RbAu4In2 (I4/mcm), +1.6% uniaxial strain along [001] by PBEsol -> calculated band-gap energy 0.00 eV
LiMnAs (P4/nmm), -0.5% biaxial strain in the (001) plane by rSCAN -> mean atomic volume 17.9 Å^3/atom [experiment: unstrained LiMnAs (P4/nmm): volume 18.72 Å³/atom (diffraction)]
Sn2SeTe (R-3m), on the lattice of Ge2SeTe by PBEsol -> average nearest-neighbor distance 2.830 Å, mean Sn-site bond distance (CN = 6) 2.865 Å
BaCu2O2 (I41/amd) by PBE -> mean atomic volume 17.0 Å^3/atom [experiment: volume 16.48 Å³/atom (diffraction)]
Mo6Cr7 (R-3m) by PBE -> density of states within about 0.4 eV of the Fermi energy 1.165 states/eV per atom, Hill-averaged shear modulus GH 79.18 GPa, Young's modulus (Voigt–Reuss–Hill average) 215.3 GPa, elastic stiffness c11 371.4 GPa, elastic stiffness c12 218.6 GPa, elastic stiffness c13 179.0 GPa
LiNbO3 (Pm-3m) by GW (G0W0 from PBE) -> calculated band-gap energy 2.65 eV [experiment: LiNbO3 (R3c): optical gap 3.78 eV (single crystal, indirect, non-reduced crystal, optical absorption)]
TiTaNbN3 (I4mm) by SevenNet-l3i5 (machine-learned potential) -> elastic stiffness c44 48.54 GPa, VRH Poisson's ratio 0.382, vL (polycrystal) 6.565 km/s, vt (polycrystal) 2.868 km/s, θD from the mean sound velocity 440.4 K [experiment: TiTaNbN3 (alloy, Fm-3m): Debye temperature 673 K (calorimetric, T^3 term of low-temperature heat capacity)]
4H-SnS2 (P63mc) by LDA -> mean atomic volume 21.9 Å^3/atom
ScBN2 (C2/m) by SevenNet-l3i5 (machine-learned potential) -> formation energy -0.81 eV atom⁻¹
Cs2LiFeF6 (P-3m1) by r2SCAN -> largest local magnetic moment (spin contribution) 4.250 Bohr magnetons
In2PSb (P3m1), +1.5% uniaxial strain along [0001] by SevenNet-l3i5 (machine-learned potential) (remark: without LO-TO splitting) -> maximum zone-center phonon frequency (no LO-TO splitting) 297 1/cm
TiRh (Pm-3m), on the lattice of MnRh by MACE-MPA-0 (machine-learned potential) -> elastic stiffness c11 207.7 GPa, elastic stiffness c12 245.8 GPa, elastic stiffness c44 64.47 GPa
L12 Ni3Fe (Pm-3m), +3% biaxial strain in the (001) plane, other dimensions held by EAM (force field) -> E_strained − E_unstrained 29.95 meV atom⁻¹, mean in-plane stress (negative in compression) 13.19 GPa
Hf2Ru5N7 (C2/m) by r²SCAN+SOC -> density of states within about 0.4 eV of the Fermi energy 0.398 states/eV per atom
Mn2RhCoGe2 (P-6m2) by PET-OMat-S (machine-learned potential) (remark: without LO-TO splitting) -> maximum zone-center phonon frequency (no LO-TO splitting) 277 1/cm
HfSnGe2O8 (Cmm2), +1.2% biaxial strain in the (010) plane by SevenNet-l3i5 (machine-learned potential) -> mean atomic volume 11.4 Å^3/atom
Pb2ZrNbO6 (P4/mmm) by PBE -> density of states within about 0.2 eV of the Fermi energy 0.418 states/eV per atom
CuAu-ordered InGaSb2, -1.2% uniaxial strain along [100] by PBEsol -> frequency of the lowest Γ-point optical mode (negative values denote imaginary frequencies) 40.61 1/cm
antifluorite Na2Se, -1% biaxial strain in the (110) plane by LDA -> mean atomic volume 24.4 Å^3/atom [experiment: unstrained Na2Se (Fm-3m): volume 26.31 Å³/atom (diffraction)]
Mg4CdZnO6 (P2/m) by PBEsol -> hole effective mass mh* harmonically averaged over directions 1.082 m_e, Hill-averaged shear modulus GH 86.11 GPa, Young's modulus (Voigt–Reuss–Hill average) 218.9 GPa, VRH Poisson's ratio 0.271, vL (polycrystal) 7.332 km/s
MgInTe2I (P2/m) by PBE+rVV10L -> calculated band-gap energy 0.00 eV
L12 AuCu3 (Pm-3m) by LDA -> mean atomic volume 12.4 Å^3/atom [experiment: volume 13.08 Å³/atom (diffraction)]
W2S3Se (P3m1), +1.2% biaxial strain in the (0001) plane by PBE+D3(BJ) -> E_strained − E_unstrained 4.415 meV atom⁻¹, mean in-plane stress (negative in compression) 3.296 GPa
GeSi3O8 (C2/m) by rigid-ion Morse (force field) -> mean atomic volume 8.6 Å^3/atom
BaSrHfSnO6 (Pmmm), +1.6% uniaxial strain along [010], other dimensions held by r2SCAN -> electron effective mass 0.36 m_e
Fe3SO6 (R3) by r2SCAN -> unit cell dimension a 5.246 Å, unit-cell parameter c 15.03 Å, theoretical density 4.110 g/cm³, average nearest-neighbor distance 1.755 Å
GeScSb3Te7 (P3m1) by HSEsol -> calculated minimum direct energy gap 0.638 eV
LiBiTi2O6 (R3), +2% biaxial strain in the (0001) plane by r2SCAN (remark: doubtful) -> hole effective mass mh* harmonically averaged over directions 2.542 m_e
MgGe3Zn2O6 (P3m1) by PBE -> theoretical density 4.137 g/cm³, average nearest-neighbor distance 2.000 Å, unit cell dimension a 3.295 Å, unit-cell parameter c 20.02 Å, mean Ge-site bond distance (CN = 4) 2.382 Å
cubic BN by PBE -> mean atomic volume 6.0 Å^3/atom [experiment: volume 5.91 Å³/atom (diffraction)]
WMoS2Se2, two-dimensional structure by Stillinger-Weber (force field) (remark: without LO-TO splitting) -> maximum zone-center phonon frequency (no LO-TO splitting) 487 1/cm
half-Heusler LiMgBi by PBEsol -> formation energy -0.44 eV atom⁻¹